DFT results

- SrLuCuTe3 (Cmcm): r²SCAN density 6.72 g/cc, energy above the convex hull of competing phases -6 meV per atom, cohesive energy 4.16 eV per atom
- ScInS3 (R-3): r²SCAN+rVV10 calculated energy band gap 1.89 eV
- HgMoO4 (C2/c): r²SCAN V/N 13.8 Å3/atom [expt.: volume = 13.58 Å³/atom (diffraction)]
- TaO2Br (Cmcm): r²SCAN+D4 net magnetization 0.00 μ_B/atom
- α-LiAlO2 (R-3m): r²SCANh V/N 7.9 Å3/atom [expt.: LiAlO2 (P41212): volume = 10.43 Å³/atom (345 K, diffraction)]
- InSnTeI (Pmn21): r²SCAN minimum vertical gap E_g,dir of the model's initial r²SCAN bands 1.33 eV
- CdCrO4 (Cmcm): r²SCAN+rVV10 density 4.52 g/cc, energy above the convex hull of competing phases -96 meV per atom, cohesive energy 4.48 eV per atom [expt.: density = 4.5 g/cm³ (orthorhombic, 298 K)]
- Zr4C3S (R-3m): GGA-PBEsol V/N 14.0 Å3/atom
- LuTe3 (P4/nmm): r²SCAN+rVV10 V/N 30.2 Å3/atom
- PbZnTe2 (P3m1): r²SCAN with spin-orbit coupling conduction-band-edge spin splitting calculated with r²SCAN 497 meV, proportion of spin along one axis at the top of the valence band (r2SCAN meta-GGA) 50 %, VB-edge spin splitting Δ_v from r2SCAN 226 meV, VBM k-linear spin-splitting strength (r2SCAN+SOC) 2.02 eV Å, valence-band-edge valley splitting calculated with r²SCAN 0.000 meV
- Zr2Nb3Se (P4/nmm): isotropic Eliashberg theory in r²SCAN T_c (iso. Eliashberg, r2SCAN) 12.0 K
- Cs2NaAsBr6 (Fm-3m): DD-RSH-CAM with spin-orbit coupling calculated DD-RSH-CAM minimum direct gap minus fundamental gap 0.24 eV
- PbUO2F4 (C2/m): r²SCAN V/N 16.9 Å3/atom
- Nb5B8Cl2 (R-3m): r²SCAN, from the Fermi surface mean plasma frequency 5.08 eV
- NaBeTaO4 (Pnma): PBEsol, of the electrons alone, at long wavelengths refractive index n 1.921, birefringence 0.352
- Li5AuN2 (P-3m1): GGA-PBEsol density 4.81 g/cc, electronic DOS g(E_F) 0.02 per eV per atom
- NaOs2O2Br6 (Immm): r²SCAN, for the best-conducting or the mean polarisation energy of the lowest-lying plasmon mode for the most conducting or the mean polarization 3.78 eV
- zirconium pentatelluride (Cmcm): r²SCAN+rVV10 plasmonic quality factor −ε_1/ε_2 at 633 nm 0.00, reflectivity at 633 nm 47 %
- CsTaB6O12 (R-3): r²SCAN+rVV10 density 3.89 g/cc, energy above the convex hull of competing phases 36 meV per atom, cohesive energy 6.75 eV per atom
- Ba2PbZrO6 (R-3): r²SCAN, of the electrons alone, at long wavelengths refractive index n 2.186, birefringence 0.010
- Hg2TiTe4 (I-4): r²SCAN+rVV10 V/N 33.3 Å3/atom
- Mn2PbAs2 (P-3m1): r²SCAN+rVV10 maximum eigenvalue of the hole effective-mass tensor 6.86 m₀, vertical energy spacing from the valence band edge to the next band below 0.00 eV, minimum energy separation to the next conduction band for states near the CBM 0.55 eV, minimum splitting between the top two valence bands near the VBM 0.00 eV
- BeBrCl (Pmm2): r²SCAN+rVV10 calculated energy band gap 4.42 eV
- RuBe (Cmcm): r²SCAN net magnetization 0.00 μ_B/atom
- LiLaS2 (Fd-3m): r²SCAN net magnetization 0.00 μ_B/atom
- TiIn7 (Amm2): r²SCAN formation enthalpy -0.05 eV per atom
- Ba3W2O9 (R-3c): r²SCAN static dielectric constant 17.5
- BaSrO2 (Pmmn): a calculation of effective masses (r²SCAN on HSE06's structure, without spin-orbit coupling) r²SCAN mean hole effective mass m_h* 1.02 m₀, electron DOS mass 0.70 m₀, lightest principal electron mass 0.41 m₀, heaviest principal electron mass 0.85 m₀, splitting between the lowest and next conduction bands at the conduction band minimum 1.45 eV, density of states effective mass of holes m_dh 4.68 m₀
- lithium pertechnetate (Fd-3m): r²SCAN, of the electrons alone refractive index n 1.696, birefringence 0.000
- NaAgBi2S4 (C2/m), element: Ag: PBEsol, harmonic PBEsol rms displacement of Ag along one axis at 298 K 0.159 Å
- T2-Ta5SiB2: r²SCAN, from the optical spectrum ħω_p (Drude) 3.59 eV
- PtBe (P4/mmm): r²SCAN ρ(300 K) for 8 nm × 8 nm wire from r2SCAN 15.3 μΩ-cm